Crystal & Symmetry & Case & Theory & Remark & Result & experimental value \\
\hline
Mg3Au & P63cm & In substituting for Au, 1 in 6 & r2SCAN & - & a-axis length 8.143 Å; c 8.515 Å; ⟨dNN⟩ (dopant site, 11-fold coordination) 3.022 Å; change in cell volume per atom 2.411 % & - \\
Nb2Al & I4/mcm, no. 140 & - & r2SCAN & - & a-axis length 6.336 Å; c 5.196 Å & - \\
Ti3Mn3SiAs2 & P-62m, no. 189 & P_As defect, 1 in 6 & r2SCAN & doubtful & a-axis length 6.449 Å; c 3.626 Å; ⟨dNN⟩ (dopant site, 9-fold coordination) 2.545 Å; change in cell volume per atom -1.206 % & - \\
C40 CrSi2 & P6222, no. 180 & S_Si defect, 1 in 18 & r2SCAN & - & a-axis length 4.381 Å; c 6.339 Å; ⟨dNN⟩ (dopant site, 10-fold coordination) 2.524 Å; change in cell volume per atom 0.986 % & - \\
Sn3S3Se2Te & P1, no. 1 & Bi_Te defect, 1 in 4 & r2SCAN+D3(BJ) & - & a-axis length 3.766 Å; length of lattice vector b 6.344 Å; c 10.09 Å; ⟨dNN⟩ (dopant site, 3-fold coordination) 2.862 Å; change in cell volume per atom 1.840 % & - \\
Cd4ZnSTe4 & Cm & - & r2SCAN & - & a-axis length 14.81 Å; length of lattice vector b 4.477 Å; c 10.93 Å & - \\
Re2STe3 & P-1 & - & r2SCAN+D3(BJ) & - & a-axis length 6.900 Å; length of lattice vector b 6.958 Å; c 7.086 Å & - \\
V3S4 & C2/m, no. 12 & - & PBEsol & not the ground state & a-axis length 12.34 Å; length of lattice vector b 3.180 Å; c 5.781 Å; ρ 4.549 g/cc; average distance from each atom to its closest neighbor 2.325 Å; β (conventional cell) 115.2 ° & a = 12.599, b = 3.282, c = 5.867 Å (diffraction, on the paper's own axes) \\
LaYPd2 & P4/mmm, no. 123 & Ag_Pd defect, 1 in 16 & r2SCAN & - & a-axis length 3.567 Å; c 7.273 Å; ⟨dNN⟩ (dopant site, 13-fold coordination) 3.284 Å; change in cell volume per atom 0.796 % & - \\
VNCl4 & P-1, no. 2 & Si_N defect, 1 in 6 & r2SCAN+D3(BJ) & - & a-axis length 6.033 Å; length of lattice vector b 6.830 Å; c 7.661 Å; change in cell volume per atom 1.644 % & - \\
MoMnNi14 & P4/mmm & - & r2SCAN & - & a-axis length 4.990 Å; c 7.055 Å & - \\
B2 VRu & - & - & PBEsol & - & a-axis length 2.971 Å & a = 3.003 Å (polycrystal, X-ray diffraction) \\
Ti6IrBi & Pm-3, no. 200 & - & r2SCAN & - & a-axis length 5.134 Å & - \\
Zr6CoAs2 & P31m, no. 157 & - & r2SCAN & - & a-axis length 7.508 Å; c 3.568 Å & - \\
Al8C3N4 & R-3m, no. 166 & B_C defect (6-fold site), 16.7% B & r2SCAN & - & a-axis length 3.228 Å; c 55.43 Å; ⟨dNN⟩ (dopant site, 6-fold coordination) 2.133 Å; change in cell volume per atom 1.055 % & - \\
MgAg2GeS4 & Pmn21, no. 31 & Si_Ge defect, 1 in 4 & r2SCAN & - & a-axis length 7.655 Å; length of lattice vector b 7.057 Å; c 6.571 Å; ⟨dNN⟩ (dopant site, 4-fold coordination) 2.139 Å; change in cell volume per atom -0.769 % & - \\
terlinguaite (Hg2OCl) & - & - & r2SCAN & - & a-axis length 12.03 Å; length of lattice vector b 5.957 Å; c 9.610 Å & - \\
Sr2CaNi7B2 & C2/m, no. 12 & Pt_Ni defect (6-fold site), 1 in 21 & r2SCAN & - & a-axis length 8.998 Å; length of lattice vector b 5.192 Å; c 7.852 Å; ⟨dNN⟩ (dopant site, 6-fold coordination) 2.732 Å; change in cell volume per atom 0.963 % & - \\
Ga3Al3AsSb5 & Pm & - & PBEsol & - & a-axis length 7.420 Å; length of lattice vector b 4.292 Å; c 10.49 Å & - \\
CsAlTe2 & I4/mcm, no. 140 & - & HSE06 & - & a-axis length 9.239 Å; c 7.153 Å; ρ 4.515 g/cc; average distance from each atom to its closest neighbor 2.886 Å; shortest interatomic contact 2.655 Å & - \\
L12 Ni3Si & - & Re_Si defect, 1 in 8 & r2SCAN & - & a-axis length 3.481 Å; ⟨dNN⟩ (dopant site, 12-fold coordination) 2.473 Å; change in cell volume per atom 1.434 % & - \\
YIrAl4Si2 & P4/mmm, no. 123 & Ge_Al defect, 1 in 16 & r2SCAN & - & a-axis length 4.191 Å; c 8.072 Å; ⟨dNN⟩ (dopant site, 9-fold coordination) 2.775 Å; change in cell volume per atom 0.342 % & - \\
VRh3Ga2 & P4/mmm, no. 123 & Zn_Ga defect, 1 in 8 & r2SCAN & - & a-axis length 2.857 Å; c 9.900 Å; ⟨dNN⟩ (dopant site, 12-fold coordination) 2.687 Å; change in cell volume per atom -0.170 % & - \\
IrNiSe4 & C2/m, no. 12 & S_Se defect (next to 2 Ir and 1 Ni), 1 in 24 & r2SCAN+D3(BJ) & - & a-axis length 11.77 Å; length of lattice vector b 3.618 Å; c 6.251 Å; ⟨dNN⟩ (dopant site, 3-fold coordination) 2.336 Å; change in cell volume per atom -0.606 % & - \\
Ba2LaRuO6 & P-1, no. 2 & Y_Ba defect, 1 in 6 & r2SCAN & not the ground state & a-axis length 5.904 Å; length of lattice vector b 6.011 Å; c 6.025 Å; ⟨dNN⟩ (dopant site, 12-fold coordination) 2.882 Å; change in cell volume per atom -2.488 % & - \\
HfZr2TiTe8 & P2/m, no. 10 & - & r2SCAN+D3(BJ) & - & a-axis length 6.687 Å; length of lattice vector b 7.863 Å; c 6.815 Å & - \\
Ni2CuAgInSn & Amm2, no. 38 & - & r2SCAN & - & a-axis length 4.200 Å; length of lattice vector b 5.460 Å; c 9.069 Å; ρ 8.341 g/cc; average distance from each atom to its closest neighbor 2.534 Å; mean In–neighbor distance (6 nearest neighbors) 2.676 Å & - \\
MgCN2 & R-3m, no. 166 & Se_N defect, 1 in 32 & r2SCAN & - & a-axis length 3.301 Å; c 14.26 Å; avg. dopant–NN distance 1.721 Å; change in cell volume per atom 3.233 % & - \\
NaCl-type SnSe & - & Ca_Sn defect, 1 in 16 & r2SCAN & - & a-axis length 6.023 Å; ⟨dNN⟩ (dopant site, 6-fold coordination) 2.982 Å; change in cell volume per atom 0.053 % & - \\
ZrSn2SSe5 & Cm, no. 8 & N_S defect, 16.7% N & r2SCAN+D3(BJ) & - & a-axis length 13.86 Å; length of lattice vector b 3.772 Å; c 9.105 Å; ⟨dNN⟩ (dopant site, 3-fold coordination) 2.105 Å; change in cell volume per atom -1.416 % & - \\
c-Hf3N4 & - & Zn_Hf defect, 8.33% Zn & r2SCAN & - & a-axis length 6.702 Å; ⟨dNN⟩ (dopant site, 8-fold coordination) 2.381 Å; change in cell volume per atom -0.268 % & - \\
MnP-type PtSi & - & Cu_Pt defect, 1 in 16 & r2SCAN & - & a-axis length 5.591 Å; length of lattice vector b 3.605 Å; c 5.945 Å; ⟨dNN⟩ (dopant site, 10-fold coordination) 2.630 Å; change in cell volume per atom -0.621 % & - \\